Cd₆Se₅Te [R3], uniaxial strain ε = +2% along [0001] / r2SCAN+D3(BJ) / calculated minimum direct energy gap 1.005 eV
YSc₂N₃ [I4/mmm] / DFT (r2SCAN) / isotropic shear modulus μ (Hill approximation) 146.3 GPa / Young's modulus E in the Hill approximation 349.1 GPa / stiffness matrix element C11 387.5 GPa / stiffness matrix element C12 82.35 GPa / stiffness matrix element C13 97.79 GPa
HfZr₂TiO₈ [C222], (001) plane strained biaxially by +3.6%, remaining dimensions unchanged / DFT-PBEsol / calculated minimum direct energy gap 2.864 eV
rock-salt BaSe [Fm-3m], at 1 GPa / DFT (r2SCAN) / V/N 36.2 Å3/atom [measured: BaSe (Fm-3m) at ambient pressure: volume = 35.94 Å³/atom (diffraction)]
Ta3VO10 [Pm], -2% uniaxial strain along [010] / DFT-PBE / first-shell O bond distance (max.) 2.240 Å / average lateral strain 0.617 %
CdZnSeTe [Pmm2] / DFT-PBE / ΔHf -0.53 eV atom⁻¹
W₃NbS₄Te₄ [Pm], ε_biax = +2.4% in the (010) plane / r2SCAN+rVV10 / calculated bandgap 0.00 eV
Sc3GaO6 [R32], R32 order with 50% unlike pairs / SevenNet-0 (machine-learned potential) / energy relative to the ordered R3 structure 4.261 meV per atom
InGaPAs [P-4m2], -0.75% biaxial strain in the (001) plane / DFT-PBEsol / calculated minimum direct energy gap 0.378 eV
BaTe₃ [P4̄2₁m], uniaxial strain ε = -1.2% along [100] / DFT-PBE / calculated minimum direct energy gap 0.750 eV
Cu3Fe [Fm-3m], on the lattice of Ni3Fe / DFT (r2SCAN) / calculated bandgap 0.00 eV
Fe₄PtNi₃ [C2/m] / DFT-PBEsol / V/N 11.5 Å3/atom
K₂AuScCl₆ [Fm3̄m] / DFT-PBEsol / V/N 26.7 Å3/atom
pyrochlore AgTaO₃ / PW91 / average electron effective mass 0.42 m0
SiZr₂TiO₈ [C2/m] / DFT-PBEsol / ΔHf -3.10 eV atom⁻¹
As2FeAlO6 [R3m] / DFT-PBEsol (remark: doubtful) / direction-averaged hole mass mh (harmonic mean) 2.401 m0
PtPdNi₂ [C2/m] / EAM (force field) / V/N 12.8 Å3/atom
Sc2LaAlO6 [R3], on the lattice of Sc2InAlO6 / DFT-PBEsol / direction-averaged hole mass mh (harmonic mean) 1.730 m0
In₄PO₄I [C2/m], uniaxial strain ε = +2% along [100] / DFT (r2SCAN) (remark: doubtful: the average over energy may be far from the value at the Fermi level itself, and can even change the other way) / D(E) averaged from about 0.2 eV below to about 0.2 eV above EF 0.285 states/eV per atom
Ti₆NbN₇ [R3̄m] / PET-MAD-S 1.6 (machine-learned potential) / ΔHf -1.87 eV atom⁻¹
cubic perovskite PbSnO₃, at a pressure of 2 GPa / HSE06@PBE / calculated minimum direct energy gap 4.145 eV [measured: PbSnO3 (Fd-3m) at ambient pressure: band gap = 2.8 eV (powder, UV-vis diffuse reflectance)]
AuO₂ [Cmcm], ε_biax = -1.5% in the (001) plane / DFT (LDA) (remark: doubtful: it relaxed to a cell whose proportions differ from the given one's by over 8%) / V/N 11.3 Å3/atom
PbTe [Cmcm] / DFT (r2SCAN) / direction-averaged hole mass mh (harmonic mean) 0.179 m0 [measured: PbTe (halite, Fm-3m): hole mass = 0.14 m_e (density-of-states)]
BiFeO₂S [P4mm] / DFT-PBE (remark: not the ground state) / magnetic moment per atom 0.98 μB/atom